Calculated properties

1. K2CaF4 (I4/mmm): DFT (LDA) volume per atom 17.1 Å³/atom
2. Li2O (Fm-3m), at 10 GPa: DFT (LDA) electron effective mass 0.48 m₀
3. shandite-type Rh3Sn2S2: DFT-PBEsol ρ_calc 8.347 g/cm³, nearest-neighbor distance averaged over all atoms 2.431 angstrom, lattice parameter a 5.628 angstrom, c-axis lattice parameter 13.28 angstrom, mean distance d_avg of the 2 nearest atoms from the Rh site 2.293 angstrom; vs measured: density 8.243 g/cm³ (trigonal, X-ray density), a = 5.612 Å (293 K, X-ray diffraction)
4. face-centered cubic Ir: DFT-PBE volume per atom 14.5 Å³/atom; vs measured: volume 14.15 Å³/atom (diffraction)
5. tetragonal NbVFe2Sb2 (P-4m2): DFT (LDA) volume per atom 15.9 Å³/atom
6. tetragonal ordered CuBr0.5Cl0.5 (P-4m2): DFT-PBEsol volume per atom 20.1 Å³/atom
7. Li2PdGa (F-43m): DFT-PBEsol ρ_calc 5.805 g/cm³, nearest-neighbor distance averaged over all atoms 2.604 angstrom, lattice parameter a 6.013 angstrom, mean distance d_avg of the 8 nearest atoms from the Pd site 2.604 angstrom
8. cubic Ir3Si (Pm-3m): AM05 (remark: without LO-TO splitting) highest-frequency Γ mode without LO–TO splitting 219 1/cm
9. cubic PtCu3 (Pm-3m), ε = +2.4% along [001], all other strain components zero: RPBE density of electronic states g(E) within roughly 0.2 eV on either side of the Fermi level 0.387 states/eV per atom, mean Fermi velocity ⟨vF⟩ 5.846 10⁵ m/s, strain energy Es 4.966 meV/atom, tension-positive uniaxial stress 4.638 GPa
10. tetragonal RhCuAl2 (P4/mmm): DFT (LDA) (remark: doubtful: it includes the strain energy of another functional's geometry) ΔHf -0.65 eV atom⁻¹
11. AlB2-type NbB2 (P6/mmm): PET-OMAD-S (machine-learned potential) polycrystalline shear modulus in the Voigt-Reuss-Hill approximation 184.2 GPa, Young's modulus (Voigt–Reuss–Hill average) 444.5 GPa, c11 523.2 GPa, c12 99.27 GPa, c13 175.3 GPa, c33 344.8 GPa; vs measured: Young's modulus 637.43 GPa (293 K)
12. wurtzite BP (P63mc): DFT-HSE06 calculated electronic band gap 1.66 eV; vs measured: BP (F-43m): band gap 2.1 eV (indirect)
13. B2 MgAg (Pm-3m), pressurized to 10 GPa: DFT-r2SCAN (remark: without LO-TO splitting) highest-frequency Γ mode without LO–TO splitting 250 1/cm
14. Co2HfSi2 (I4/mmm): rev-vdW-DF2 volume per atom 13.2 Å³/atom
15. 2H-LiNbS2, -0.5% [0001] uniaxial strain: DFT (LDA) calculated electronic band gap 0.63 eV
16. CsCl-type AgCd, -2.4% [111] uniaxial strain: DFT-r2SCAN calculated electronic band gap 0.00 eV; vs measured: unstrained AgCd (Pm-3m): band gap 0 eV (metallic, no gap)
17. trigonal Hf2NbC2N (P3m1): PET-OMAD-S (machine-learned potential) ΔHf -1.19 eV atom⁻¹
18. vacancy-ordered double perovskite Cs2SnCl6, pressurized to 3 GPa: DFT-PBEsol (remark: without LO-TO splitting) highest-frequency Γ mode without LO–TO splitting 309 1/cm; vs measured: Cs2SnCl6 (vacancy-ordered double perovskite, Fm-3m) at ambient pressure: highest zone-centre phonon 308 cm⁻¹ (powder, Raman spectroscopy)
19. rhombohedral CdCl2 (R-3m), +1.6% [11-20] uniaxial strain: DFT (LDA) calculated direct band gap 3.227 eV; vs measured: unstrained CdCl2 (R-3m): band gap 6.4 eV (single crystal, near-normal-incidence reflectance)
20. trigonal Ga2AlN3 (P3m1), ε_biax = -1% in the (0001) plane: DFT-PBEsol calculated electronic band gap 2.36 eV; vs measured: Ga2AlN3 (alloy, P63mc): band gap 4.09 eV (film, photoluminescence peak)
21. cubic CuIr3 (Pm-3m): DFT-PBEsol density of electronic states g(E) within roughly 0.4 eV on either side of the Fermi level 1.371 states/eV per atom, polycrystalline shear modulus in the Voigt-Reuss-Hill approximation 127.3 GPa, Young's modulus (Voigt–Reuss–Hill average) 337.3 GPa, maximum zone-centre phonon frequency ω_max of the modelled cell 212.6 1/cm, alloy formation energy referenced to the Fm-3m phases of iridium and copper 232.7 meV/atom, Poisson's ratio νH in the Hill approximation 0.325
22. zinc-blende BAs, -1.5% [110] uniaxial strain: HSE06@PBE calculated electronic band gap 1.66 eV; vs measured: unstrained BAs (cubic (zinc blende), F-43m): band gap 1.82 eV (single crystal, 300 K, UV-visible absorption)
23. tetragonal Al2GaN3 (I4/mmm): PET-OMAD-S (machine-learned potential) bulk modulus K 252 GPa
24. gray antimony (Sb), pressurized to 1 GPa: PBE+SOC volume per atom 31.2 Å³/atom; vs measured: Sb (R-3m) at ambient pressure: volume 30.14 Å³/atom (diffraction)
25. rock-salt TaC, ε_biax = -0.5% in the (001) plane: SevenNet-l3i5 (machine-learned potential) (remark: without LO-TO splitting) highest-frequency Γ mode without LO–TO splitting 511 1/cm
26. TiAl2 (P-3m1): DFT-PBEsol ρ_calc 3.460 g/cm³, nearest-neighbor distance averaged over all atoms 2.813 angstrom, lattice parameter a 2.860 angstrom, c-axis lattice parameter 6.897 angstrom, mean distance d_avg of the 6 nearest atoms from the Ti site 2.813 angstrom; vs measured: TiAl2 (I41/amd): density 3.512 g/cm³ (X-ray density)
27. rhombohedral Ni3Sc2S2 (R-3m): MACE-MPA-0 (machine-learned potential) (remark: without LO-TO splitting) highest-frequency Γ mode without LO–TO splitting 298 1/cm
28. cubic HfNiGe (F-43m): DFT-PBEsol calculated direct band gap 1.200 eV
29. rock-salt CdTe: DFT-PBE ΔHf -0.28 eV atom⁻¹; vs measured: CdTe (F-43m): formation enthalpy -92.5 kJ/mol (single crystal, 298 K)
30. hexagonal TiB2: DFT-PBE density of electronic states g(E) within roughly 0.2 eV on either side of the Fermi level 0.136 states/eV per atom, polarization-averaged intraband plasma energy 3.601 eV, intraband plasma frequency ωp (E ∥ ab) 3.696 eV, intraband plasma frequency ωp (E ∥ c) 3.402 eV, directionally averaged resistivity–mean free path product 22.77 10⁻¹⁶ Ω m², ab-plane ρ × λ 20.86 10⁻¹⁶ Ω m²
31. cubic HgF2: DFT (LDA) volume per atom 13.6 Å³/atom; vs measured: volume 14.17 Å³/atom (diffraction)
32. α-Sc: PET-OMAD-S (machine-learned potential) (remark: without LO-TO splitting) highest-frequency Γ mode without LO–TO splitting 190 1/cm; vs measured: highest zone-centre phonon 230.5 cm⁻¹ (inelastic neutron scattering)